{"formula": "Hf2VS3Te3", "sg": "Cm", "xc": "vdW-DF", "remark": "doubtful", "formation energy [eV per atom]": -1.13}
{"formula": "rocksalt ClCs", "case": "+1% biaxial strain in the (001) plane", "xc": "PET-OMAD-S (machine-learned potential)", "strain-induced change in total energy [meV per atom]": 0.862, "mean biaxial stress (tension positive) [GPa]": 0.320}
{"formula": "BaO6PbZr2", "sg": "#25", "xc": "DFT-HSE06", "calculated bandgap energy [eV]": 4.82}
{"formula": "ordered Ti1.5Zr0.5NbN3", "sg": "#156", "case": "on the lattice of Hf3ZrNb2N6", "xc": "DFT-PBE", "mean density of states in a window of roughly ±0.4 eV centred on EF [states/eV per atom]": 0.489}
{"formula": "2H-AgCoO2", "sg": "#194", "case": "+2.25% biaxial strain in the (0001) plane", "xc": "PBE+U", "cell volume per atom [Å3/atom]": 11.6}
{"formula": "ordered InGa0.5Al0.5O3", "sg": "#146", "xc": "DFT (LDA)", "me* [m₀]": 0.24}
{"formula": "As2K2S6Sn", "sg": "#147", "case": "+1.5% uniaxial strain along [11-20]", "xc": "DFT-PBEsol", "unit cell dimension c [angstrom]": 7.202, "ρ_calc [g/cm³]": 3.209, "average nearest-neighbor distance ⟨dNN⟩ [angstrom]": 2.467, "shortest S nearest-neighbour distance [angstrom]": 2.276, "longest S bond length in the first coordination shell [angstrom]": 2.579, "mean lateral strain ε_lat [%]": -0.450, "experiment": "unstrained As2K2S6Sn (P-3): a = 6.717, c = 7.204 Å (293 K, diffraction); unstrained As2K2S6Sn (phase not stated): density = 3.18 g/cm³ (calculated from X-ray cell)"}
{"formula": "KS2Y", "sg": "#166", "case": "-1.5% uniaxial strain along [1-100]", "xc": "HSE06@PBE", "calculated Eg (direct) [eV]": 4.119}